Relaxed structures from a DFT study of interstitial Mn in AlN (P63mc)

They can include metastable forms and reference structures, such as a clean host or a free molecule. Learned potentials proposed many of the starting structures, and made any amorphous part.

A periodic cell (Al32MnN32, charge -2, net moment 3 μB), relaxed in DD-RSH-CAM with forces of up to 0.17 eV/Å left:
65
Lattice="7.7677 2.6908 -4.9791 -1.5535 8.0724 -4.9791 7.7677 2.6908 4.9791" pbc="T T T"
N 7.8 9.841 -8.01
Al 6.184 8.99 -7.449
Al 3.256 9.15 -7.357
N 10.75 11.646 -5.653
N 4.681 6.295 -5.528
N 7.786 6.315 -5.532
N 6.227 8.951 -5.519
N 9.32 8.98 -5.484
N 3.083 8.89 -5.388
Al 12.458 12.347 -5.399
Al 7.878 4.516 -5.113
Al 4.638 9.897 -5.048
Al 7.757 9.869 -4.951
Al 3.131 7.121 -4.876
Al 0.052 7.151 -4.941
Al 6.22 7.168 -4.932
Al 9.298 7.193 -4.879
Al 10.813 9.982 -4.828
N 12.509 12.157 -3.569
Al 6.364 3.225 -3.494
N 4.678 4.384 -3.219
N 7.844 4.433 -3.224
N 6.219 7.156 -3.075
N 7.802 9.871 -3.072
N 1.602 4.483 -3.006
N 10.853 4.481 -3.038
N 3.161 7.075 -2.992
N 9.25 7.148 -2.99
N 14.036 9.846 -2.984
N 12.317 7.24 -2.853
N 4.673 9.784 -2.895
N 10.832 9.931 -2.942
Al 9.3 3.568 -2.461
Al 3.072 8.895 -2.531
Al 6.29 8.918 -2.534
Al 0.052 3.62 -2.413
Al 3.158 3.558 -2.446
Al 7.645 6.14 -2.398
Al 1.597 6.257 -2.402
Al 10.797 6.259 -2.415
Al 9.328 8.96 -2.415
Al 12.406 9.055 -2.419
Al 4.776 6.184 -2.315
Mn 5.681 3.925 -1.569
N 6.381 8.904 -0.683
N 1.637 0.858 -0.571
N 3.1 3.616 -0.494
N 9.291 3.6 -0.546
N 14.038 6.219 -0.471
N 7.801 6.277 -0.469
N 10.84 6.266 -0.549
N 9.358 8.937 -0.521
N 4.594 6.473 -0.357
Al 12.411 7.177 -0.106
Al 10.871 4.493 0.034
Al 3.134 1.795 0.065
Al 6.236 7.205 0.104
Al 9.335 7.175 0.078
Al 7.831 4.538 0.195
Al 4.54 4.681 0.249
N 6.213 3.682 0.264
N 10.911 4.479 1.926
N 7.892 4.519 2.099
Al 6.22 3.592 2.203
Al 9.418 3.558 2.542

A periodic cell (Al32MnN32, net moment 1 μB), relaxed in DD-RSH-CAM:
65
Lattice="7.7677 2.6908 -4.9791 -1.5535 8.0724 -4.9791 7.7677 2.6908 4.9791" pbc="T T T"
N 4.681 9.859 -8.048
N 7.765 9.878 -8.018
Al 3.093 9.03 -7.483
Al 6.217 8.968 -7.441
N 3.09 9.075 -5.597
N 4.618 6.281 -5.519
N 7.74 6.287 -5.529
N 6.197 8.977 -5.542
N 9.287 8.994 -5.511
N 10.859 11.691 -5.53
Al 7.794 4.489 -4.959
Al 3.056 7.342 -5.046
Al 4.656 9.89 -4.96
Al 12.442 12.545 -4.96
Al -0.019 7.195 -4.941
Al 6.178 7.187 -4.938
Al 9.293 7.201 -4.942
Al 7.737 9.894 -4.949
Al 10.843 9.889 -4.944
Mn 3.108 5.372 -3.955
N 4.815 4.423 -3.113
N 1.407 4.475 -3.117
N 7.797 4.482 -3.069
N 6.167 7.185 -3.05
N 3.064 7.292 -3.11
N 4.649 9.877 -3.07
N 7.73 9.898 -3.058
N 10.863 4.53 -3.037
N 9.284 7.197 -3.035
N 12.413 7.191 -3.035
N 10.842 9.901 -3.038
N 13.938 9.868 -3.043
Al -0.048 3.589 -2.461
Al 6.267 3.568 -2.461
Al 9.333 3.599 -2.46
Al 7.715 6.271 -2.508
Al 3.092 9.011 -2.462
Al 6.193 8.974 -2.466
Al 9.278 9.003 -2.482
Al 12.391 8.987 -2.458
Al 3.107 3.656 -2.417
Al 1.551 6.279 -2.417
Al 4.618 6.255 -2.421
Al 10.85 6.315 -2.449
N 1.567 0.913 -0.564
N 6.205 3.599 -0.556
N 9.315 3.615 -0.56
N 7.666 6.248 -0.624
N 14.065 6.238 -0.632
N 6.213 8.962 -0.564
N 9.278 9.002 -0.592
N 3.081 3.618 -0.533
N 4.625 6.297 -0.535
N 10.857 6.341 -0.522
Al 12.585 7.106 -0.053
Al 9.14 7.151 -0.069
Al 3.089 1.839 0.038
Al 4.642 4.502 0.033
Al 7.749 4.488 0.019
Al 10.856 4.528 0.045
Al 6.17 7.18 0.036
N 7.755 4.498 1.909
N 10.852 4.54 1.933
Al 6.223 3.587 2.468
Al 9.313 3.619 2.514

A periodic cell (Al32MnN32, net moment 3 μB), relaxed in DD-RSH-CAM:
65
Lattice="7.7677 2.6908 -4.9791 -1.5535 8.0724 -4.9791 7.7677 2.6908 4.9791" pbc="T T T"
N 4.679 9.862 -8.05
N 7.754 9.884 -8.009
Al 3.093 9.03 -7.488
Al 6.211 8.968 -7.439
N 4.641 6.283 -5.558
N 3.095 9.067 -5.604
N 7.744 6.285 -5.529
N 6.194 8.978 -5.539
N 9.277 9.001 -5.481
N 10.862 11.69 -5.529
Al 3.075 7.332 -5.053
Al 7.795 4.486 -4.958
Al 4.652 9.891 -4.962
Al 12.444 12.545 -4.958
Al -0.01 7.188 -4.934
Al 6.179 7.183 -4.943
Al 9.293 7.195 -4.937
Al 7.725 9.899 -4.932
Al 10.847 9.893 -4.937
Mn 3.088 5.391 -3.863
N 4.807 4.431 -3.144
N 1.386 4.471 -3.125
N 7.793 4.482 -3.072
N 6.172 7.19 -3.052
N 3.06 7.323 -3.111
N 4.649 9.882 -3.071
N 10.86 4.524 -3.049
N 9.283 7.197 -3.038
N 12.417 7.189 -3.04
N 7.732 9.898 -3.046
N 10.841 9.901 -3.04
N 13.941 9.873 -3.048
Al -0.059 3.585 -2.459
Al 6.259 3.573 -2.474
Al 9.33 3.604 -2.459
Al 7.715 6.271 -2.514
Al 10.849 6.305 -2.471
Al 3.09 9.028 -2.459
Al 6.194 8.977 -2.464
Al 9.284 8.999 -2.477
Al 12.396 8.991 -2.474
Al 3.099 3.646 -2.403
Al 1.518 6.302 -2.366
Al 4.63 6.274 -2.39
N 1.568 0.907 -0.565
N 6.202 3.6 -0.567
N 9.311 3.613 -0.559
N 7.67 6.244 -0.631
N 14.068 6.236 -0.637
N 10.864 6.311 -0.574
N 6.217 8.964 -0.563
N 9.295 8.986 -0.581
N 3.083 3.609 -0.52
N 4.636 6.299 -0.515
Al 9.155 7.133 -0.087
Al 12.576 7.108 -0.093
Al 3.093 1.825 0.036
Al 4.644 4.499 0.038
Al 7.747 4.487 0.017
Al 10.857 4.528 0.038
Al 6.183 7.186 0.039
N 7.753 4.498 1.907
N 10.851 4.534 1.928
Al 6.227 3.587 2.463
Al 9.313 3.619 2.514

A periodic cell (Al32MnN32, charge +2, net moment 5 μB), relaxed in DD-RSH-CAM with forces of up to 0.14 eV/Å left:
65
Lattice="7.7677 2.6908 -4.9791 -1.5535 8.0724 -4.9791 7.7677 2.6908 4.9791" pbc="T T T"
N 4.657 9.874 -8.048
N 7.79 9.87 -8.048
Al 3.106 8.965 -7.438
Al 6.222 8.872 -7.344
N 7.779 6.409 -5.609
N 9.323 8.985 -5.552
N 10.782 11.611 -5.609
N 4.713 6.279 -5.55
N 3.118 8.971 -5.541
N 6.212 8.993 -5.499
Al 7.779 4.692 -5.152
Al 12.269 12.469 -5.153
Al 3.17 7.169 -4.972
Al 9.349 7.21 -4.967
Al 10.874 9.85 -4.967
Al 4.674 4.494 -4.949
Al 6.217 7.205 -4.928
Al 4.652 9.882 -4.928
Al 7.784 9.874 -4.934
Mn 7.78 2.7 -4
N 1.573 4.503 -3.084
N 4.649 4.508 -3.052
N 7.774 4.509 -3.069
N 10.891 4.507 -3.071
N 3.115 7.174 -3.085
N 9.339 7.166 -3.077
N 10.906 9.881 -3.077
N 13.985 9.867 -3.071
N 6.227 7.183 -3.043
N 12.437 7.187 -3.048
N 4.662 9.869 -3.023
N 7.798 9.866 -3.029
Al 0.02 3.635 -2.526
Al 3.105 3.602 -2.467
Al 1.583 6.278 -2.472
Al 4.662 6.299 -2.467
Al 7.785 6.306 -2.459
Al 10.899 6.291 -2.469
Al 3.09 8.953 -2.526
Al 6.231 8.976 -2.489
Al 9.381 8.952 -2.527
Al 12.444 8.968 -2.469
Al 6.123 3.657 -2.364
Al 9.424 3.656 -2.365
N 1.542 0.89 -0.564
N 3.112 3.597 -0.572
N 4.669 6.295 -0.572
N 7.786 6.293 -0.562
N 10.915 6.258 -0.571
N 14.023 6.272 -0.56
N 9.446 8.914 -0.636
N 6.229 9.008 -0.564
N 6.208 3.608 -0.518
N 9.314 3.603 -0.52
Al 7.957 9.774 -0.176
Al 3.119 1.81 0.016
Al 4.647 4.509 0.045
Al 9.372 7.149 0.007
Al 6.22 7.183 0.016
Al 7.764 4.51 0.051
Al 10.865 4.492 0.051
N 10.889 4.495 1.936
N 7.78 4.507 1.956
Al 6.218 3.602 2.491
Al 9.338 3.595 2.49

A periodic cell (Al32MnN32, charge +4, net moment 3 μB), relaxed in HSE06 with forces of up to 0.14 eV/Å left:
65
Lattice="7.7677 2.6908 -4.9791 -1.5535 8.0724 -4.9791 7.7677 2.6908 4.9791" pbc="T T T"
N 4.685 9.892 -8.027
N 7.652 9.923 -7.967
Al 6.143 8.764 -7.624
N 6.248 9.099 -5.658
N 4.65 6.303 -5.582
N 3.146 8.952 -5.607
N 7.753 6.293 -5.528
N 9.32 8.953 -5.526
N 10.841 11.65 -5.546
Al 7.66 4.508 -5.066
Al 3.09 7.174 -4.965
Al 6.196 7.16 -4.969
Al 9.336 7.162 -4.957
Al 10.878 9.849 -4.971
Al 12.389 12.549 -4.989
Al 4.619 9.822 -4.913
Al 7.857 9.782 -4.792
Al 9.45 3.668 -3.372
N 10.981 4.542 -3.181
N 1.482 4.52 -3.063
N 4.536 4.544 -3.142
N 9.31 7.141 -3.069
N 12.437 7.145 -3.109
N 3.049 7.199 -3.072
N 6.209 7.164 -3.085
N 13.962 9.743 -3.114
N 4.671 9.846 -3.055
N 10.872 9.847 -3.079
N 7.75 4.373 -2.996
N 7.769 9.843 -2.939
Al 5.988 3.644 -2.644
Al 3.03 3.615 -2.528
Al 4.607 6.313 -2.51
Al 10.87 6.273 -2.497
Al 9.353 8.925 -2.45
Al 12.396 8.921 -2.496
Al 3.099 8.965 -2.467
Al 10.859 11.627 -2.507
Al -0.008 3.589 -2.441
Al 1.534 6.296 -2.431
Al 7.77 6.268 -2.45
Al 6.192 8.933 -2.445
Mn 7.968 2.81 -1.63
N 6.342 3.54 -0.676
N 3.13 3.623 -0.646
N 4.651 6.261 -0.622
N 7.754 6.272 -0.566
N 10.826 6.256 -0.602
N 13.92 6.268 -0.556
N 9.315 8.956 -0.555
N 9.199 3.514 -0.46
N 6.169 8.937 -0.544
N 1.566 0.908 -0.379
Al 3.255 1.88 -0.109
Al 7.737 9.77 -0.088
Al 4.645 4.511 -0.016
Al 10.857 4.482 -0.011
Al 6.183 7.125 -0.029
Al 9.3 7.172 0.021
Al 12.351 7.197 -0.048
Al 7.742 4.591 0.184
N 10.841 4.475 1.916
N 7.763 4.465 2.038
Al 6.178 3.558 2.522
Al 9.329 3.575 2.557

A periodic cell (Al32MnN32, charge +3, net moment 4 μB), relaxed in HSE06 with forces of up to 0.22 eV/Å left:
65
Lattice="7.7677 2.6908 -4.9791 -1.5535 8.0724 -4.9791 7.7677 2.6908 4.9791" pbc="T T T"
N 4.682 9.886 -8.083
N 7.67 9.94 -8.12
Al 6.187 8.881 -7.353
Al 3.097 8.959 -7.441
N 7.781 6.435 -5.61
N 9.297 9.001 -5.581
N 10.761 11.596 -5.61
N 4.73 6.261 -5.544
N 3.124 8.969 -5.548
N 6.204 9.005 -5.506
Al 7.823 4.737 -5.128
Al 12.254 12.407 -5.129
Al 3.183 7.164 -4.978
Al 9.354 7.228 -4.972
Al 10.861 9.837 -4.972
Al 4.684 4.488 -4.919
Al 6.215 7.218 -4.928
Al 4.648 9.885 -4.918
Al 7.77 9.882 -4.925
Mn 7.764 2.71 -4.081
N 1.565 4.52 -3.091
N 7.776 4.485 -3.102
N 10.885 4.506 -3.072
N 3.097 7.173 -3.092
N 9.346 7.161 -3.081
N 10.914 9.878 -3.081
N 13.983 9.872 -3.072
N 4.65 4.507 -3.039
N 6.225 7.185 -3.04
N 12.469 7.169 -3.022
N 4.658 9.866 -3.008
N 7.802 9.863 -3.012
Al 0.018 3.646 -2.526
Al 3.101 3.606 -2.461
Al 1.565 6.289 -2.494
Al 4.657 6.3 -2.461
Al 7.787 6.319 -2.461
Al 10.91 6.289 -2.465
Al 9.393 8.945 -2.53
Al 3.08 8.95 -2.526
Al 6.228 8.977 -2.488
Al 12.451 8.959 -2.465
Al 6.133 3.653 -2.369
Al 9.398 3.682 -2.374
N 3.111 3.603 -0.567
N 4.663 6.292 -0.567
N 7.791 6.289 -0.569
N 10.939 6.252 -0.565
N 9.462 8.905 -0.638
N 1.537 0.883 -0.545
N 6.215 3.604 -0.52
N 9.299 3.604 -0.527
N 14.107 6.223 -0.454
N 6.233 9.013 -0.548
Al 7.969 9.765 -0.22
Al 3.132 1.816 0.021
Al 9.384 7.14 0.001
Al 6.222 7.167 0.021
Al 4.656 4.504 0.053
Al 7.759 4.511 0.061
Al 10.853 4.488 0.051
N 10.886 4.495 1.94
N 7.782 4.512 1.972
Al 6.25 3.584 2.518
Al 9.336 3.597 2.492

A periodic cell (Al32MnN32, charge +1, net moment 4 μB), relaxed in HSE06:
65
Lattice="7.7677 2.6908 -4.9791 -1.5535 8.0724 -4.9791 7.7677 2.6908 4.9791" pbc="T T T"
Mn 6.24 10.757 -8.902
N 4.605 9.825 -8.025
N 7.806 9.857 -7.999
Al 3.082 8.947 -7.42
Al 6.2 8.884 -7.37
N 7.77 6.374 -5.587
N 10.786 11.607 -5.59
N 4.687 6.272 -5.542
N 3.104 8.96 -5.524
N 6.201 8.98 -5.507
N 9.319 8.97 -5.534
Al 7.782 4.648 -5.063
Al 12.283 12.461 -5.068
Al 3.142 7.163 -4.954
Al 9.338 7.194 -4.951
Al 10.866 9.841 -4.951
Al 4.667 4.482 -4.946
Al 6.206 7.193 -4.933
Al 4.645 9.874 -4.936
Al 7.769 9.865 -4.941
N 1.569 4.489 -3.064
N 4.65 4.494 -3.051
N 10.895 4.505 -3.061
N 3.115 7.162 -3.064
N 9.332 7.172 -3.059
N 13.979 9.85 -3.061
N 10.883 9.861 -3.059
N 7.784 4.548 -3.036
N 6.218 7.179 -3.045
N 12.432 7.178 -3.048
N 4.654 9.868 -3.033
N 7.776 9.863 -3.036
Al 0.012 3.611 -2.503
Al 3.109 3.586 -2.459
Al 1.58 6.266 -2.45
Al 4.666 6.282 -2.459
Al 10.888 6.288 -2.461
Al 3.096 8.949 -2.506
Al 6.214 8.97 -2.477
Al 9.347 8.956 -2.499
Al 12.431 8.961 -2.462
Al 6.162 3.616 -2.417
Al 9.405 3.653 -2.374
Al 7.777 6.312 -2.442
N 1.555 0.907 -0.574
N 3.108 3.592 -0.562
N 4.659 6.279 -0.563
N 10.894 6.261 -0.562
N 13.998 6.265 -0.552
N 9.398 8.926 -0.604
N 6.202 8.97 -0.57
N 6.207 3.592 -0.542
N 9.307 3.596 -0.518
N 7.775 6.29 -0.546
Al 7.894 9.799 -0.098
Al 3.109 1.803 0.025
Al 4.652 4.491 0.037
Al 7.752 4.497 0.042
Al 6.208 7.173 0.025
Al 9.35 7.153 0.026
Al 10.857 4.487 0.051
N 7.763 4.494 1.944
N 10.873 4.484 1.936
Al 6.211 3.591 2.513
Al 9.321 3.591 2.5

A periodic cell (Al32MnN32, charge -2, net moment 3 μB), relaxed in HSE06 with forces of up to 0.19 eV/Å left:
65
Lattice="7.7677 2.6908 -4.9791 -1.5535 8.0724 -4.9791 7.7677 2.6908 4.9791" pbc="T T T"
N 4.779 9.597 -8.324
N 7.86 9.808 -8.065
Al 6.285 8.944 -7.436
Al 3.208 9.11 -7.414
N 7.757 6.302 -5.587
N 10.845 11.651 -5.586
N 4.674 6.305 -5.492
N 3.118 8.943 -5.502
N 6.222 8.945 -5.52
N 9.333 8.958 -5.517
Al 7.84 4.471 -5.168
Al 12.473 12.494 -5.165
Al 4.649 9.903 -4.958
Al 7.768 9.861 -4.966
Al 3.118 7.165 -4.923
Al 6.225 7.158 -4.933
Al 9.26 7.16 -4.901
Al 10.853 9.921 -4.899
N 8.056 4.513 -3.348
N 4.549 4.545 -3.138
N 6.237 7.135 -3.055
N 7.803 9.84 -3.085
N 1.561 4.473 -3.033
N 10.92 4.478 -3.036
N 3.116 7.166 -3.032
N 9.268 7.157 -3.01
N 4.701 9.762 -2.987
N 14.006 9.823 -3.037
N 10.861 9.918 -3.008
Al 6.82 3.236 -2.762
N 12.278 7.259 -2.776
Al 9.373 3.533 -2.456
Al 0.023 3.576 -2.478
Al 3.101 3.562 -2.461
Al 4.674 6.289 -2.46
Al 3.122 8.947 -2.476
Al 6.278 8.918 -2.498
Al 7.699 6.119 -2.439
Al 1.605 6.243 -2.439
Al 10.784 6.244 -2.373
Al 9.342 8.954 -2.45
Al 12.409 9.06 -2.373
Mn 5.362 4.067 -1.486
N 1.644 0.833 -0.635
N 14.01 6.257 -0.638
N 6.311 8.916 -0.634
N 9.368 8.936 -0.558
N 3.056 3.597 -0.492
N 9.343 3.585 -0.54
N 10.854 6.246 -0.513
N 4.622 6.313 -0.491
N 7.789 6.271 -0.526
Al 3.119 1.783 0.047
Al 7.72 4.462 0.012
Al 10.89 4.476 0.047
Al 6.225 7.162 0.047
Al 12.452 7.157 -0.027
Al 7.819 9.832 0
Al 9.33 7.161 0.055
N 6.055 3.669 0.264
Al 4.417 4.621 0.397
N 10.915 4.478 1.923
N 7.871 4.492 1.988
Al 6.208 3.585 2.285
Al 9.392 3.55 2.479

A periodic cell (Al32MnN32, net moment 3 μB), relaxed in HSE06:
65
Lattice="7.7677 2.6908 -4.9791 -1.5535 8.0724 -4.9791 7.7677 2.6908 4.9791" pbc="T T T"
N 4.534 9.821 -8.008
N 7.845 9.812 -8.007
Al 6.188 8.908 -7.406
Al 3.046 8.951 -7.426
N 7.747 6.347 -5.588
N 10.799 11.632 -5.587
N 4.651 6.284 -5.55
N 3.07 8.962 -5.527
N 6.185 8.979 -5.53
N 9.312 8.968 -5.535
Al 4.636 4.491 -4.959
Al 7.74 4.602 -5.021
Al 3.105 7.172 -4.955
Al 9.309 7.187 -4.957
Al 4.624 9.873 -4.965
Al 7.751 9.868 -4.968
Al 10.852 9.86 -4.956
Al 12.307 12.511 -5.022
Al 6.188 7.191 -4.949
Mn 7.749 2.695 -3.803
N 1.552 4.475 -3.065
N 4.614 4.504 -3.059
N 10.866 4.507 -3.065
N 3.107 7.17 -3.064
N 6.191 7.2 -3.061
N 9.305 7.188 -3.065
N 12.394 7.187 -3.06
N 4.629 9.878 -3.062
N 7.747 9.871 -3.061
N 10.849 9.863 -3.064
N 13.951 9.851 -3.066
N 7.736 4.607 -3.03
Al 3.086 3.577 -2.468
Al 1.574 6.258 -2.452
Al 4.652 6.291 -2.468
Al 10.852 6.29 -2.469
Al 3.078 8.962 -2.502
Al 6.185 8.985 -2.483
Al 9.31 8.968 -2.499
Al 12.4 8.972 -2.469
Al 6.132 3.628 -2.425
Al 9.354 3.629 -2.427
Al 7.746 6.33 -2.447
N 1.538 0.909 -0.588
N 3.086 3.591 -0.569
N 9.292 3.597 -0.551
N 4.64 6.283 -0.57
N 10.858 6.272 -0.571
N 13.943 6.293 -0.587
N 9.356 8.942 -0.605
N 6.189 8.964 -0.589
N 6.178 3.601 -0.548
N 7.749 6.302 -0.548
Al 3.077 1.8 0.021
Al 4.625 4.497 0.03
Al 7.737 4.501 0.014
Al 10.841 4.488 0.03
Al 6.187 7.186 0.02
Al 9.316 7.168 0.024
Al 7.842 9.815 -0.046
N 7.735 4.495 1.917
N 10.835 4.481 1.918
Al 6.18 3.6 2.496
Al 9.286 3.593 2.497
Al 7.753 6.296 2.476

A periodic cell (Al32MnN32, charge +4, net moment 3 μB), relaxed in DD-RSH-CAM with forces of up to 0.21 eV/Å left:
65
Lattice="7.7677 2.6908 -4.9791 -1.5535 8.0724 -4.9791 7.7677 2.6908 4.9791" pbc="T T T"
N 4.65 9.869 -8.06
N 7.659 9.933 -7.976
Al 6.123 8.775 -7.625
N 6.253 9.093 -5.652
N 4.652 6.303 -5.587
N 3.152 8.95 -5.611
N 10.843 11.647 -5.562
N 7.751 6.293 -5.529
N 9.318 8.948 -5.533
Al 7.651 4.51 -5.08
Al 3.094 7.174 -4.968
Al 6.193 7.164 -4.973
Al 9.336 7.158 -4.957
Al 10.874 9.85 -4.978
Al 12.383 12.54 -4.994
Al 4.627 9.826 -4.921
Al 7.857 9.744 -4.773
Al 9.448 3.665 -3.444
N 10.97 4.535 -3.192
N 1.483 4.514 -3.066
N 4.542 4.54 -3.141
N 9.307 7.136 -3.07
N 12.432 7.145 -3.11
N 3.05 7.193 -3.077
N 6.205 7.163 -3.088
N 4.667 9.848 -3.06
N 10.863 9.841 -3.084
N 13.959 9.753 -3.116
N 7.761 4.37 -3.005
N 7.766 9.836 -2.926
Al 5.984 3.618 -2.648
Al 3.034 3.623 -2.521
Al 4.608 6.309 -2.51
Al 7.765 6.267 -2.457
Al 10.868 6.267 -2.5
Al 12.394 8.922 -2.501
Al 3.094 8.961 -2.479
Al 10.863 11.619 -2.511
Al -0.014 3.6 -2.439
Al 1.534 6.292 -2.44
Al 6.181 8.93 -2.445
Al 9.355 8.916 -2.447
Mn 8.002 2.832 -1.633
N 6.335 3.547 -0.673
N 3.13 3.627 -0.645
N 4.65 6.264 -0.623
N 7.752 6.275 -0.571
N 10.836 6.262 -0.603
N 13.918 6.265 -0.558
N 9.318 8.954 -0.557
N 6.169 8.936 -0.549
N 1.564 0.907 -0.399
N 9.258 3.549 -0.239
Al 3.267 1.884 -0.126
Al 7.738 9.761 -0.103
Al 4.646 4.513 -0.018
Al 10.904 4.508 0.02
Al 6.178 7.13 -0.031
Al 9.303 7.17 0.018
Al 12.355 7.203 -0.047
Al 7.704 4.612 0.201
N 10.844 4.48 1.938
N 7.754 4.471 2.049
Al 6.168 3.554 2.524
Al 9.325 3.575 2.549

A periodic cell (Al32MnN32, charge +3, net moment 2 μB), relaxed in DD-RSH-CAM with forces of up to 0.13 eV/Å left:
65
Lattice="7.7677 2.6908 -4.9791 -1.5535 8.0724 -4.9791 7.7677 2.6908 4.9791" pbc="T T T"
Mn 6.246 10.762 -9.161
N 4.736 9.917 -8.112
N 7.685 9.931 -8.118
Al 6.207 8.891 -7.359
Al 3.117 8.969 -7.449
N 7.777 6.441 -5.605
N 3.121 8.977 -5.555
N 9.3 8.998 -5.575
N 10.753 11.596 -5.605
N 4.726 6.265 -5.542
N 6.203 9.005 -5.508
Al 7.794 4.753 -5.115
Al 12.224 12.426 -5.114
Al 3.183 7.17 -4.977
Al 9.353 7.226 -4.97
Al 10.862 9.838 -4.97
Al 4.683 4.489 -4.923
Al 6.211 7.224 -4.927
Al 4.651 9.891 -4.922
Al 7.77 9.882 -4.928
N 7.776 4.42 -3.133
N 1.564 4.516 -3.089
N 10.885 4.5 -3.068
N 3.1 7.176 -3.089
N 9.341 7.156 -3.078
N 10.916 9.883 -3.078
N 13.988 9.875 -3.068
N 4.658 4.503 -3.042
N 6.229 7.188 -3.029
N 12.46 7.174 -3.03
N 4.662 9.867 -3.007
N 7.797 9.866 -3.011
Al 0.018 3.643 -2.52
Al 3.105 3.608 -2.461
Al 1.566 6.288 -2.491
Al 4.656 6.295 -2.461
Al 7.786 6.296 -2.471
Al 10.908 6.285 -2.465
Al 9.388 8.947 -2.527
Al 3.083 8.951 -2.519
Al 6.229 8.984 -2.476
Al 12.454 8.963 -2.464
Al 6.151 3.641 -2.39
Al 9.4 3.658 -2.38
N 3.106 3.596 -0.567
N 4.667 6.301 -0.567
N 7.782 6.287 -0.576
N 10.934 6.253 -0.564
N 9.466 8.902 -0.639
N 1.491 0.866 -0.502
N 6.212 3.606 -0.531
N 9.299 3.604 -0.529
N 14.099 6.228 -0.478
N 6.224 9.064 -0.502
Al 7.991 9.754 -0.172
Al 3.123 1.815 0.031
Al 4.655 4.505 0.044
Al 9.379 7.137 0.003
Al 6.219 7.177 0.031
Al 7.757 4.506 0.057
Al 10.846 4.489 0.053
N 7.783 4.508 1.972
N 10.887 4.491 1.951
Al 6.239 3.59 2.513
Al 9.33 3.592 2.503

A periodic cell (Al32MnN32, charge +3, net moment 4 μB), relaxed in DD-RSH-CAM with forces of up to 0.17 eV/Å left:
65
Lattice="7.7677 2.6908 -4.9791 -1.5535 8.0724 -4.9791 7.7677 2.6908 4.9791" pbc="T T T"
N 4.697 9.889 -8.087
N 7.67 9.94 -8.125
Al 3.107 8.964 -7.443
Al 6.19 8.877 -7.345
N 7.779 6.442 -5.612
N 9.3 8.999 -5.578
N 10.754 11.593 -5.612
N 4.726 6.263 -5.544
N 3.127 8.976 -5.549
N 6.206 9.002 -5.501
Al 7.819 4.754 -5.126
Al 12.237 12.403 -5.127
Al 3.182 7.17 -4.978
Al 9.354 7.226 -4.972
Al 10.862 9.837 -4.972
Al 4.683 4.489 -4.918
Al 6.212 7.216 -4.925
Al 4.654 9.889 -4.918
Al 7.773 9.88 -4.925
Mn 7.771 2.706 -4.106
N 1.56 4.518 -3.092
N 7.781 4.469 -3.107
N 10.884 4.503 -3.073
N 3.096 7.179 -3.092
N 9.344 7.161 -3.08
N 10.914 9.879 -3.08
N 13.985 9.874 -3.073
N 4.65 4.507 -3.041
N 6.226 7.179 -3.036
N 12.462 7.173 -3.024
N 4.663 9.865 -3.006
N 7.797 9.866 -3.012
Al 0.015 3.643 -2.525
Al 3.101 3.611 -2.46
Al 1.571 6.285 -2.49
Al 4.652 6.298 -2.461
Al 7.787 6.307 -2.463
Al 10.909 6.286 -2.465
Al 9.389 8.947 -2.532
Al 3.081 8.954 -2.525
Al 6.229 8.97 -2.484
Al 12.454 8.961 -2.465
Al 6.129 3.654 -2.368
Al 9.403 3.68 -2.365
N 3.11 3.597 -0.566
N 4.668 6.296 -0.566
N 7.786 6.283 -0.57
N 10.935 6.255 -0.564
N 9.466 8.902 -0.641
N 1.525 0.882 -0.541
N 6.211 3.606 -0.522
N 9.304 3.604 -0.522
N 14.112 6.22 -0.459
N 6.227 9.025 -0.543
Al 7.978 9.76 -0.222
Al 3.126 1.81 0.021
Al 9.378 7.139 0.001
Al 6.224 7.176 0.021
Al 4.653 4.506 0.051
Al 7.759 4.505 0.061
Al 10.853 4.491 0.054
N 10.892 4.498 1.944
N 7.785 4.508 1.972
Al 6.245 3.587 2.509
Al 9.342 3.599 2.495

A periodic cell (Al32MnN32, charge +1), relaxed in DD-RSH-CAM with forces of up to 0.18 eV/Å left:
65
Lattice="7.7677 2.6908 -4.9791 -1.5535 8.0724 -4.9791 7.7677 2.6908 4.9791" pbc="T T T"
N 4.64 9.862 -8.041
N 7.787 9.857 -8.04
Al 6.212 8.933 -7.411
Al 3.105 8.964 -7.429
N 7.772 6.382 -5.581
N 10.789 11.608 -5.581
N 4.695 6.273 -5.535
N 3.109 8.964 -5.53
N 6.205 8.99 -5.528
N 9.316 8.974 -5.537
Al 7.767 4.673 -5.029
Al 3.152 7.166 -4.954
Al 9.34 7.199 -4.951
Al 10.866 9.842 -4.951
Al 12.267 12.467 -5.029
Al 4.667 4.483 -4.932
Al 6.208 7.21 -4.936
Al 4.654 9.877 -4.934
Al 7.764 9.87 -4.939
Mn 7.77 2.691 -4.169
N 1.565 4.491 -3.063
N 7.763 4.507 -3.062
N 10.878 4.491 -3.055
N 3.109 7.165 -3.063
N 9.328 7.164 -3.058
N 10.89 9.869 -3.058
N 13.979 9.863 -3.055
N 4.648 4.494 -3.04
N 6.22 7.187 -3.035
N 12.437 7.173 -3.036
N 4.656 9.865 -3.024
N 7.777 9.863 -3.028
Al 0.007 3.617 -2.496
Al 3.105 3.587 -2.455
Al 1.562 6.276 -2.457
Al 4.662 6.284 -2.455
Al 7.773 6.285 -2.45
Al 10.886 6.275 -2.457
Al 3.087 8.951 -2.496
Al 9.353 8.953 -2.498
Al 12.438 8.964 -2.457
Al 6.175 3.612 -2.428
Al 9.353 3.611 -2.432
Al 6.218 8.977 -2.447
N 3.106 3.588 -0.558
N 4.662 6.282 -0.558
N 7.774 6.282 -0.55
N 10.898 6.255 -0.556
N 9.417 8.916 -0.607
N 1.534 0.883 -0.522
N 6.208 3.593 -0.545
N 9.3 3.588 -0.549
N 14.008 6.265 -0.519
N 6.218 8.996 -0.522
Al 3.107 1.797 0.038
Al 4.657 4.489 0.041
Al 7.757 4.489 0.045
Al 10.843 4.475 0.043
Al 9.353 7.144 0.025
Al 6.213 7.176 0.038
Al 7.936 9.771 -0.048
N 10.869 4.477 1.944
N 7.768 4.492 1.955
Al 6.219 3.587 2.534
Al 9.318 3.583 2.532
